Within r2SCAN+rVV10, monoclinic NaBeInBr<sub>4</sub> (P2<sub>1</sub>/m, monoclinic) is found to have an average QTAIM charge of Na of 0.89 e, an average QTAIM charge of Be of 1.68 e, an average QTAIM charge of In of 0.78 e and an average QTAIM charge of Br of -0.84 e.
tetragonal ordered Zr<sub>0.75</sub>Ti<sub>0.25</sub>Rh (P4/mmm, tetragonal) was studied in r²SCAN, where its V<sub>zz</sub>(Ti) equals 0.81 ×10²¹ V/m², its EFG asymmetry parameter η at the Ti site equals 0.00, its Ti quadrupolar coupling magnitude equals 4.82 MHz and its highest NQR transition frequency for Ti equals 1.03 MHz.
Within r²SCAN, HfTi3C2S2 (P3m1) is found to have a 11 component of the elastic stiffness tensor in Voigt notation of 348 GPa, a 12 component of the elastic stiffness tensor in Voigt notation of 88.6 GPa, a 13 component of the elastic stiffness tensor in Voigt notation of 103 GPa, a 33 component of the elastic stiffness tensor in Voigt notation of 371 GPa, a 44 component of the elastic stiffness tensor in Voigt notation of 158 GPa and a 14 component of the elastic stiffness tensor in Voigt notation of -5.0 GPa.
tetragonal Na<sub>2</sub>SrU<sub>2</sub>O<sub>7</sub> (I4/mmm, tetragonal) was studied in r2SCAN+U shifted to the HSE06 gap, where its energy at which direct absorption first reaches 1 per micrometre equals 4.88 eV, its computed absorption onset relative to the band gap equals 1.07 eV, its energy at which direct absorption first reaches 10 per micrometre equals 5.42 eV, its α at 589 nm (direct transitions only) equals 0.00 per μm and its ideal solar cell efficiency η (thickness L = 0.5 μm, direct absorption) equals 0.1 %.
Within r²SCAN, tetragonal Ti<sub>2</sub>Ag (I4/mmm, tetragonal) is found to have a plasma frequency ω<sub>p</sub> of 3.97 eV, an RMS Fermi velocity of 4.43 ×10⁵ m/s, a product of electrical resistivity ρ and carrier mean free path λ of 14.7 ×10⁻¹⁶ Ω m², a minimum plasma frequency of 3.69 eV, a largest principal value of ω<sub>p</sub> of 4.49 eV and a ρλ product along the best axis of 10.8 ×10⁻¹⁶ Ω m².
beta-Cu<sub>2</sub>As<sub>2</sub>O<sub>7</sub> was studied in r2SCAN+U, where its electron occupation of the 2p subshell per oxygen atom equals 5.0 and its DOS-weighted average of E − E<sub>VBM</sub> over occupied O 2p states equals -2.72 eV.
Within r²SCAN, orthorhombic Fe<sub>5</sub>Cu (Cmmm, orthorhombic) is found to have a bandwidth of hyperbolic dispersion of 0.00 eV and a mean imaginary part of the interband dielectric function from 800 to 2500 nm of 26.
triclinic C<sub>24</sub>H<sub>30</sub>S<sub>2</sub>Se<sub>4</sub> (P-1, triclinic) was studied in r2SCAN+rVV10, where its mean atomic volume equals 9.8 Å³ per atom. As measured, it has a volume of 10.24 Å³/atom (100 K, diffraction).
triclinic C<sub>19</sub>H<sub>14</sub>FNO<sub>2</sub> (P-1, triclinic) was studied in r2SCAN+rVV10, where its V<sub>zz</sub>(N) equals -6.03 ×10²¹ V/m², its EFG asymmetry parameter η at the N site equals 0.01, its N quadrupolar coupling magnitude equals 2.98 MHz, its highest NQR transition frequency for N equals 2.24 MHz, its V<sub>zz</sub>(F) equals 27.4 ×10²¹ V/m² and its EFG asymmetry parameter η at the F site equals 0.18.
Within r²SCAN, monoclinic Y<sub>4</sub>RuAl (C2/c, monoclinic) is found to have a real part of the dielectric constant at a wavelength of 633 nm of -1.0 and an imaginary permittivity ε″ at 633 nm of 14.
Within r²SCAN, orthorhombic SrMg<sub>4</sub>Ir (Pmma, orthorhombic) is found to have a CIELAB lightness L* of 80, a CIELAB red-green coordinate a* of 5, a colour coordinate b* of 5 and a metric chroma C*<sub>ab</sub> of 7.
Within r²SCAN, NaV(NH3)O3 (P63) is found to have an energy above the convex hull of 9 meV/atom, an E<sub>coh</sub> of 4.43 eV atom⁻¹ and a D<sub>calc</sub> of 2.41 g/cm³.